At the PET-OMat-S (machine-learned potential) level, TiNbMoAl [#216] shows a GH of 39.19 GPa, a Young's modulus E in the Hill approximation of 108.7 GPa, a C11 of 189.9 GPa, a C12 of 145.3 GPa, a C44 of 57.15 GPa and a Poisson's ratio νH in the Hill approximation of 0.387.

At the DFT-LDA level, rock-salt TiN [Fm-3m] (-4.5% biaxial strain in the (001) plane) (remark: without LO-TO splitting) shows an ω_max(Γ) of 703 1/cm.

According to r2SCAN meta-GGA, pyrochlore La2Ti2O7 [Fd-3m] (+1.5% uniaxial strain along [110], other dimensions held) has a strain energy of 2.498 meV/atom and a uniaxial stress σ (positive in tension) of 4.513 GPa.

At the PET-OMAD-S (machine-learned potential) level, Ta5TiC3Si3 [Cm] (remark: without LO-TO splitting) shows an ω_max(Γ) of 748 1/cm.

At the PET-MAD-S 1.6 (machine-learned potential) level, NaSr2SiCl [P4mm] shows a bulk modulus of 18 GPa.

According to GGA-PBE, LaVMo2 [#10] has a theoretical energy band gap of 0.00 eV.

At the PBE+D3(BJ) level, WNbS2Se2 [P3m1] (+2.4% biaxial strain in the (0001) plane) shows an electronic density of states near the Fermi level (within about 0.2 eV) of 0.491 states/eV per atom.

Measurements on LiMnO2 (Pmmn) find a formation enthalpy of -839.4 kJ/mol (powder, 300 K). According to r2SCAN+rVV10, LiMnO2 [R3m] (remark: not the ground state; doubtful: it includes the strain energy of another functional's geometry) has a heat of formation of -2.10 eV atom⁻¹.

According to CHGNet 0.3.0 (machine-learned potential), Sr2TiTaO6 [#123] has a volume per atom of 13.0 Å³/atom.

According to HSE03, BiAsSb6Se12 [Pm] (remark: doubtful: the gap is so narrow that the bands may be crossed or inverted) has a theoretical lowest direct band-gap energy E_dir of 0.086 eV.

At the GGA-PBEsol level, ordered Ba0.25Ca0.75O [#12] (on the lattice of SrCa3O4) shows an average nearest-neighbor distance of 2.334 Å and a mean Ba-site bond distance (CN = 6) of 2.585 Å.

At the MS2 level, ScGa2Al2N5 [#160] shows a theoretical energy band gap of 2.66 eV.

In experiments on K2Sb4S7 (C2/c), a = 10.13, b = 7.95, c = 17.63 Å (crystal structure determination, on the paper's own axes). According to r2SCAN meta-GGA, K2Sb4S7 [C2/c] has a lattice constant a of 10.21 Å, a b of 8.063 Å, a unit-cell parameter c of 17.73 Å, a ρ of 3.605 g/cc, an average nearest-neighbor distance of 2.565 Å and a β (conventional cell) of 94.70 °.

At the non-SCC DFTB+LJ (tight binding) level, h-BN [P63/mmc] (-2% biaxial strain in the (0001) plane) shows an effective mass of electrons of 0.53 m_e.

As measured, NiAl (Pm-3m) has a = 2.887 Å (B2) and a density of 5.9 g/cm³ (298 K). According to GGA-PBE, B2 NiAl has a lattice constant a of 2.892 Å, a ρ of 5.882 g/cc, an average nearest-neighbor distance of 2.504 Å, a shortest Ni–neighbor distance in the first coordination shell of 2.504 Å and a distance from nickel to the furthest atom in its first coordination sphere of 2.504 Å.

At the GGA-PBE level, MgZn3O4 [P3m1] shows a GH of 43.09 GPa, a Young's modulus E in the Hill approximation of 116.0 GPa, a C11 of 188.8 GPa, a C12 of 103.4 GPa and a C13 of 88.92 GPa.

According to PBE+D3(BJ), AlB2As3 [P-3m1] (at 4.5 GPa) has an electronic density of states near the Fermi level (within about 0.4 eV) of 0.334 states/eV per atom.

At the GGA-PBEsol level, Li2SnPbI6 [#123] shows a volume per atom of 46.5 Å³/atom.

Measurements on LuH2 (Fm-3m) find a Debye temperature of 361 K. According to PET-OMat-S (machine-learned potential), fluorite-type LuH2 [Fm-3m] has a longitudinal sound velocity vl (polycrystalline) of 4.225 km/s, a speed of sound (shear waves, polycrystal) of 2.504 km/s and a θD from the mean sound velocity of 376.9 K.

At the mBJ level, YLuTa2O8 [#5] (-1.2% biaxial strain in the (001) plane) shows an effective mass of electrons of 2.06 m_e.

At the GGA-PBE level, PbMg3S4 [#160] (at 1 GPa) shows an effective mass of electrons of 0.80 m_e.

According to GGA-PBEsol, ordered InAs0.5P0.5 [#115] (+1.2% biaxial strain in the (001) plane) has a strain energy of 1.818 meV/atom and a half-trace of the in-plane stress tensor (compression negative) of 0.878 GPa.

According to GGA-PBE, HfTiV2O8 [#35] (+1.2% uniaxial strain along [100]) (remark: doubtful: the average over energy may be far from the value at the Fermi level itself, and can even change the other way) has a spin polarisation near the Fermi level of 94.29 %.

According to r2SCAN meta-GGA, W2Ti2C3Si [P-3m1] (+2.4% shear strain between [11-20] and [1-100]) has an electronic density of states near the Fermi level (within about 0.4 eV) of 0.381 states/eV per atom, a strain energy of 2.549 meV/atom and a shear stress σs of 3.078 GPa.

At the MACE-MPA-0 (machine-learned potential) level, an isolated sheet of BiInSe3 (+3% biaxial strain in its plane) shows a strain energy of 13.51 meV/atom and an average in-plane stress σ2D (+ tensile, − compressive) of 2.337 N/m.

According to MACE-MPA-0 (machine-learned potential), Sr2RuNbO6 [I4/m] (-0.5% biaxial strain in the (001) plane) has a volume per atom of 13.0 Å³/atom.

According to PBE+U, CsFeRhF6 [#74] has a heat of formation of -2.46 eV atom⁻¹.

According to DFT-LDA, Fe3Co2Ni [P-3m1] has an electronic density of states near the Fermi level (within about 0.2 eV) of 1.242 states/eV per atom, a spin polarisation near the Fermi level of -75.37 % and a largest atomic spin magnetic moment of 2.515 Bohr magnetons.

At the GGA-PBE level, ZrPtSn [#216] shows a directionally averaged hole effective mass (harmonic mean) of 0.452 m_e.

According to GGA-PBEsol, orthorhombic LiInSe2 (-2% biaxial strain in the (010) plane) has a volume per atom of 25.5 Å³/atom.

At the GGA-PBEsol level, a sheet of ScTeCl (+1% uniaxial strain along a shortest lattice vector) shows a directionally averaged hole effective mass (harmonic mean) of 1.525 m_e, a strain energy of 0.112 meV/atom and a σ2D (uniaxial, tensile positive) of 0.100 N/m.

At the GW (G₀W₀@PBE) level, cubic perovskite RbZnF3 [Pm-3m] (+0.5% biaxial strain in the (111) plane) shows a theoretical energy band gap of 6.79 eV.